[DFT-PBE] SnIn3 (I4/mmm, #139) (remark: doubtful: the cell and its end members may not have kept one structure): energy of mixing from In and Sn in the I4/mmm structure = 3.476 meV/atom
[DFT (LDA)] B3P2Sb(11-20) slab (P3m1, #156), 8.5 Å thick film: electron affinity = 4.84 eV
[DFT-PBE] geversite (PtSb2), (001)-oriented surface, 6.5 Å thick film: mean distance to the nearest neighbour = 2.628 Å, distance between the film's outermost nuclei = 4.610 Å, shortest distance between two atoms = 2.626 Å
[rVV10] GaS (R-3m), sheet, 1 layer: electron affinity = 4.28 eV
[DFT (LDA)] Al5GaP6 (Cm, #8): calculated widest gap near the Fermi level = 1.464 eV, calculated gap between filled and empty levels = 1.464 eV
[DFT-PBEsol] Cu3Se2 (P-421m), (100) surface, 6.2 Å film: work function = 5.39 eV
[PBE+D3(BJ)] HfSTe (P3m1, #156), neutral antisite Te on the S sublattice (TeS), 27-site supercell: density of states within about 0.4 eV of the Fermi level = 0.222 states/eV per atom
[MS2] zinc-blende AlP(110) slab, 11.7 Å thick film (remark: doubtful: it includes the strain energy of another functional's geometry): surface energy = 1.06 J/m2
[DFT-PBE] GeSSe, sheet: lattice constant a = 3.541 Å, mean distance to the nearest neighbour = 2.495 Å, height between the outermost atoms = 2.907 Å, mean distance from Ge to its 6 nearest neighbours = 2.509 Å
[PBE+D3(BJ)] Sn2S3Te (P3m1), neutral S vacancy (site 2 of 3), 24-atom cell: mean outward shift of the defect site's first shell of neighbours = -0.164 Å, largest shift of a host atom = 0.356 Å
[DFT-PBE] LaIrSi3 (I4mm): lattice constant a = 4.304 Å, lattice constant c = 9.900 Å [experiment: a = 4.278, c = 9.83 Å (diffraction)]
[DFT (LDA)] MoP4(001) slab (C2/c, #15), 5.5 Å thick film (remark: doubtful: it includes the strain energy of another functional's geometry): surface energy = 1.36 J/m2
[MACE-MPA-0+D3(BJ) (machine-learned potential)] Ge3N4 (I-43d, #220), neutral Ge monovacancy (VGe), 28-atom cell, Ge-rich growth conditions: formation energy = 8.19 eV
[GFN1-xTB (tight binding)] Ge-I: volume = 24.4 Å³/atom [experiment: volume = 22.63 Å³/atom (diffraction)]
[DFT-PBEsol] In5GaSb6 (Pm), Sn substituting for In (site 5 of 5), 20% Sn: calculated gap between filled and empty levels = 0.000 eV
[HSE06@PBE] GaNO4 (I-4, #82): calculated widest gap near the Fermi level = 6.336 eV, calculated gap between filled and empty levels = 6.336 eV
[PET-OMat-S (machine-learned potential)] Ni3Sn (P63/mmc), (0001) surface, 8.4 Å film: surface energy = 1.40 J/m2
[DFT-PBEsol] ordered Ta0.5Nb0.5N (Pmm2, #25), C atom occupying a N lattice site (CN) (next to 2 Nb and 4 Ta), dopant: C, 6.25% (remark: doubtful): density of states within about 0.4 eV of the Fermi level = 0.174 states/eV per atom
[DFT-r2SCAN] chalcopyrite AgGaSe2 (I-42d): formation energy = -0.54 eV/atom [experiment: formation enthalpy = -0.6203 eV/atom (298 K, EMF)]
[WC] SnGeSi (P3m1, #156): density of states within about 0.4 eV of the Fermi level = 0.088 states/eV per atom
[DFT-r2SCAN] AlN(110) slab (F-43m, #216), 12.4 Å thick film: surface energy = 2.52 J/m2
[DFT-r2SCAN] GeSi3C3Sn(11-20) slab (R3m, #160), 8.4 Å thick film: electron affinity = 4.47 eV
[DFT-HSE06] SnSi5C6 (P3m1, #156), neutral interstitial C (C(i)), 36-site supercell: calculated widest gap near the Fermi level = 1.125 eV, calculated gap between filled and empty levels = 1.125 eV, net spin moment of the cell = 2 μB, largest spin moment on one atom = 0.382 μB
[DFT-PBEsol] Ni5CoFeMn (P4/mmm, #123): lattice constant a = 3.485 Å, lattice constant c = 7.049 Å
[DFT-PBE] ordered In0.5Ga0.5Sb(11-20) slab (P3m1, #156), 4.5 Å thick film: ionization potential = 5.04 eV
[PBE+rVV10L] ordered W0.5Mo0.5N (P3m1, #156), neutral B at an interstitial site (B(i)), 36-atom cell, μ_i = μ_i(pure element) (remark: doubtful: it includes the strain energy of another functional's geometry): formation energy = 0.00 eV
[PBE+D3(BJ)] MoW2S3Se3 (Cm, #8), 2D sheet, 2-layer stack: cleavage energy = 0.56 J/m2
[PBE+D3] CaFCl (P63/mmc, #194), neutral H at an interstitial site (H(i)), 24-site supercell: net spin moment of the cell = 1 μB, largest spin moment on one atom = 0.539 μB
[SCAN] Ti8CN3 (C222, #21): density of states within about 0.4 eV of the Fermi level = 0.462 states/eV per atom
[r2SCAN+D4] corundum-type In2O3 (R-3c), (0001) surface, 9.7 Å film: ionization potential = 6.78 eV [experiment: In2O3 (Ia-3): ionisation energy = 8.15 eV]
[DFT-PBEsol] In2CuCoLi4 (R3m, #160): density of states within about 0.4 eV of the Fermi level = 0.535 states/eV per atom, spin polarisation near the Fermi level = -12.99 %
[r2SCAN+rVV10] PbSn3Te4 (Pm-3m, #221): bulk modulus = 46 GPa